PET-OMAD-S (machine-learned potential) run on N7 Sc4 Y3 [Cm] finished: bulk modulus = 177 GPa
DFT-PBE run on O3 Pb1 Ti1 [Pm-3m], on the lattice of PbZrO3 finished: bulk modulus = 76 GPa; vs lab value: unstrained O3 Pb1 Ti1 (P4mm): bulk modulus 81.56 GPa
Stillinger-Weber (force field) run on cinnabar-type CdTe [P3_121] finished: bulk modulus = 25 GPa; vs lab value: CdTe (zincblende, F-43m): bulk modulus 42.5 GPa (ultrasonic)
PET-OMat-S (machine-learned potential) run on ordered GaP0.5Sb0.5 [P-4m2], on the lattice of In2PSb finished: bulk modulus = 17 GPa
DFT-PBEsol run on baddeleyite-type HfO2 finished: bulk modulus = 196 GPa; vs lab value: bulk modulus 195 GPa (X-ray diffraction under pressure)
DFT-PBEsol run on C4 Sc1 Sr1 [C2/m] finished: bulk modulus = 88 GPa
PBE+D3(BJ) run on In4SeS3 [P3m1] finished: bulk modulus = 29 GPa
MACE-MPA-0 (machine-learned potential) run on ordered CoPdGe0.5Si1.5 [Pm] finished: bulk modulus = 154 GPa
MACE-MPA-0+D3(BJ) (machine-learned potential) run on ordered Ga0.5Al1.5O3 [R-3] finished: bulk modulus = 187 GPa
SevenNet-l3i5 (machine-learned potential) run on Ge2 Mn3 Ni3 [R-3m] finished: bulk modulus = 156 GPa
PET-OMat-S (machine-learned potential) run on Al2 N1 P1 [P3m1] finished: bulk modulus = 114 GPa
DFT-PBE run on K1 Li2 P1 S4 [I-42m] finished: bulk modulus = 29 GPa
DFT-PBE run on calcite-type InBO3 finished: bulk modulus = 149 GPa; vs lab value: bulk modulus 158 GPa (synchrotron powder XRD in a diamond anvil cell at room temperature)
PET-OMAD-S (machine-learned potential) run on Pb1 Ta3 [Pm-3n] finished: bulk modulus = 174 GPa
SevenNet-l3i5 (machine-learned potential) run on NbP [I41md] finished: bulk modulus = 193 GPa; vs lab value: bulk modulus 207 GPa (synchrotron XRD in a diamond anvil cell)
PET-MAD-S 1.6 (machine-learned potential) run on Pb2V2O7 [Fd-3m] finished: bulk modulus = 147 GPa
PET-OMat-S (machine-learned potential) run on Au1 In4 Ni1 Sn4 [C2] finished: bulk modulus = 51 GPa
DFT-r2SCAN run on Ag3 Nb1 S4 [P-43m] finished: bulk modulus = 25 GPa
PET-OMat-S (machine-learned potential) run on ordered ZnSn0.5Ge0.5N2 [Pc] finished: bulk modulus = 142 GPa
DFT-PBE run on Cd2 Te3 Zn1 [Cm] finished: bulk modulus = 37 GPa
MACE-MPA-0 (machine-learned potential) run on TiNb2N3 [P-3m1] finished: bulk modulus = 299 GPa
PET-OMat-S (machine-learned potential) run on Co2 Fe5 Pd1 Pt2 [P4/mmm] finished: bulk modulus = 180 GPa
MACE-MPA-0 (machine-learned potential) run on InScGaAlO6 [R3] finished: bulk modulus = 183 GPa
DFT-PBEsol run on Au1 Pt1 [R-3m] finished: bulk modulus = 229 GPa